Computed values

## cubic AlFe₃H (space group #221)
r2SCAN results
volume: 10.2 A^3/atom

## hexagonal NbLuB₄ (space group #191)
r2SCAN results
volume: 10.0 A^3/atom

## orthorhombic BiNa₂Cs (space group #59)
r²SCAN+rVV10 results
volume: 39.8 A^3/atom

## orthorhombic AuCa₂N (space group #63)
r²SCAN+rVV10 results
volume: 19.4 A^3/atom
experimental value: volume 19.89 Å³/atom (diffraction)

## hexagonal GaZnCa (space group #194)
PBEsol results
volume: 20.5 A^3/atom

## hexagonal In₃Sr (space group #194)
r2SCAN results
volume: 28.9 A^3/atom

## trigonal Ag₂BaSe₂ (space group #164)
r²SCAN+rVV10 results
volume: 26.2 A^3/atom

## tetragonal NiTa₂H₂ (space group #139)
r2SCAN results
volume: 10.3 A^3/atom